Simulation summary

Within HSE06@PBE, Sn<sub>2</sub>SiGeO<sub>8</sub> (space group Cmmm) is found to have a theoretical energy gap of 3.31 eV.

Within GGA-PBEsol, HfNb3N4 (space group R-3m) is found to have a lattice constant a of 3.114 Å, a c-axis length of 30.55 Å, a density of 9.964 g/cc and a mean distance to the closest neighbouring atom of 2.197 Å.

Within GGA-PBEsol, Zr<sub>5</sub>CuSn<sub>3</sub> (space group P6<sub>3</sub>/mcm) (uniaxial strain ∥ [0001]: -1.5%) is found to have a mean density of states in a window of roughly ±0.4 eV centred on E<sub>F</sub> of 0.757 states/eV per atom, an energy difference ΔE with respect to the unstrained lattice of 3.012 meV per atom and a σ (uniaxial, tension positive) of -3.100 GPa.

Nb9Ni4Ge (space group I4/mcm) was studied in GGA-PBE, where its volume per atom equals 15.9 Å³/atom.

Within GLLB-SC, InGaAlP<sub>3</sub> (space group Cm) (uniaxial strain ∥ [010]: +1%) is found to have a theoretical E<sub>g</sub> (direct) of 2.852 eV.

Within GGA-PBEsol, NbSF<sub>2</sub> (space group P4/mmm) is found to have a volume per atom of 19.2 Å³/atom.

Li4VO4 (space group I-4) was studied in DFT-LDA, where its ΔH<sub>f</sub> equals -2.33 eV per atom.

CoNiCu<sub>2</sub> (space group Pmm2) (+2% [100] uniaxial strain, lateral dimensions fixed) was studied in MACE-MPA-0 (machine-learned potential), where its energy difference ΔE with respect to the unstrained lattice equals 3.773 meV per atom and its σ (uniaxial, tension positive) equals 5.119 GPa.

Within RPBE, TaCoTi (space group P3m1) is found to have a mean density of states in a window of roughly ±0.2 eV centred on E<sub>F</sub> of 1.434 states/eV per atom, a mean Fermi velocity ⟨v<sub>F</sub>⟩ of 1.999 10⁵ m/s, a spin polarisation in the vicinity of the Fermi level of 23.64 % and a maximum local spin moment of 0.664 μ_B.

Cs<sub>3</sub>LuCl<sub>3</sub>Br<sub>3</sub> (space group R3m) (pressure: 1 GPa) was studied in GGA-PBE (remark: doubtful), where its directionally averaged hole effective mass (harmonic mean) equals 2.486 m_0.

Mg<sub>2</sub>OsH<sub>6</sub> (space group Fm-3m) was studied in GGA-PBE, where its volume per atom equals 8.2 Å³/atom.

Within PBE0, Mo2SSeTe2 (space group P3m1) (remark: doubtful) is found to have a theoretical E<sub>g</sub> (direct) of 1.151 eV.

Ca2V2Ta2O9 (space group P-3c1) was studied in PBE+U, where its theoretical E<sub>CBM</sub> − E<sub>VBM</sub> over the mesh k-points only (may exceed the true E<sub>g</sub>, taken as 0 if below 0.1 eV) equals 2.58 eV.

Within MACE-MPA-0 (machine-learned potential), CuPt-ordered In<sub>2</sub>PAs is found to have a lowest ω<sub>opt</sub>(Γ) (< 0 if imaginary) of 52.55 cm⁻¹.

In<sub>3</sub>GaP<sub>4</sub> (space group P-43m) (-3% [110] uniaxial strain, lateral dimensions fixed) was studied in GGA-PBE, where its lowest ω<sub>opt</sub>(Γ) (< 0 if imaginary) equals 62.80 cm⁻¹.

Ga<sub>6</sub>AlP<sub>3</sub>As<sub>4</sub> (space group R3m) was studied in GGA-PBE (remark: doubtful: it includes the strain energy of another functional's geometry), where its ΔH<sub>f</sub> equals -0.38 eV per atom.

Zn<sub>2</sub>Ta<sub>2</sub>O<sub>7</sub> (space group Fd-3m) was studied in MACE-MPA-0+D3(BJ) (machine-learned potential), where its longitudinal wave velocity of the polycrystalline aggregate equals 5.740 km s⁻¹, its S-wave velocity of the polycrystalline material equals 3.147 km s⁻¹ and its elastic Debye temperature θ<sub>D</sub> equals 452.4 K.

Within PET-OMAD-S (machine-learned potential), TaVS<sub>5</sub> (space group I4mm) (pressure: 3 GPa) is found to have a volume per atom of 28.9 Å³/atom.

Sn<sub>3</sub>GeSi<sub>2</sub> (space group P3m1) (biaxially strained by -1% in the (10-10) plane) was studied in GGA-PBE, where its c-axis length equals 10.47 Å, its density equals 4.776 g/cc, its mean distance to the closest neighbouring atom equals 2.555 Å, its shortest Sn–neighbor distance in the first coordination shell equals 2.613 Å, its maximum distance from Sn to its first-shell neighbors equals 2.844 Å and its lattice strain perpendicular to the (10-10) planes equals 0.601 %.

disilicon carbide (Si<sub>2</sub>C) (space group P3m1) (pressure: 6 GPa) was studied in MACE-MPA-0 (machine-learned potential), where its volume per atom equals 12.3 Å³/atom.

carbon (C) (space group R-3m) was studied in DFT-LDA, where its volume per atom equals 8.9 Å³/atom. In experiments on C (Fd-3m), the volume is 5.67 Å³/atom (293 K, diffraction).

PbSn<sub>2</sub>Se<sub>3</sub> (space group P-3m1) (-4.5% [0001] uniaxial strain, lateral dimensions fixed) was studied in SevenNet-l3i5 (machine-learned potential) (remark: without LO-TO splitting), where its ω<sub>max</sub>(Γ) equals 157 cm⁻¹.

BaPb<sub>3</sub> (space group Pm-3m) was studied in r²SCAN, where its volume per atom equals 33.3 Å³/atom.

Within GGA-PBE, NbSiO4 (space group I-4m2) is found to have a mean density of states in a window of roughly ±0.2 eV centred on E<sub>F</sub> of 0.554 states/eV per atom.

Within GGA-PBE, Ti<sub>6</sub>TaVC<sub>4</sub> (space group Cm) is found to have a theoretical energy gap of 0.00 eV.

double perovskite BYNO was studied in GGA-PBE, where its theoretical E<sub>g</sub> (direct) equals 2.973 eV. Experiment gives it a band gap of 3.8 eV (powder, diffuse reflectance).

Within r²SCAN, NbMoPt<sub>6</sub> (space group P-6m2) is found to have a mean density of states in a window of roughly ±0.2 eV centred on E<sub>F</sub> of 0.531 states/eV per atom.

FeNiSi<sub>2</sub> (space group P2<sub>1</sub>) (+3% [100] uniaxial strain, lateral dimensions fixed) was studied in GGA-PBEsol, where its theoretical energy gap equals 0.00 eV.

Al<sub>3</sub>PAs<sub>2</sub> (space group I-4m2) was studied in GGA-PBE, where its lowest ω<sub>opt</sub>(Γ) (< 0 if imaginary) equals 92.40 cm⁻¹, its average high-frequency dielectric constant equals 9.065 and its n<sub>avg</sub> (long-wavelength limit, mean over directions) equals 3.011.

SnSiO4 (space group F222) was studied in PBE+D3(BJ), where its theoretical E<sub>g</sub> (direct) equals 2.582 eV.

Within GGA-PBEsol, LiCaN (space group Pnma) (+2% biaxial strain in the (001) plane) is found to have a maximum distance from Li to its first-shell neighbors of 2.173 Å and a lattice strain perpendicular to the (001) planes of -1.416 %.

AlCu (space group P4/mmm) (-2.25% [110] uniaxial strain, lateral dimensions fixed) was studied in GGA-PBEsol (remark: without LO-TO splitting), where its ω<sub>max</sub>(Γ) equals 278 cm⁻¹.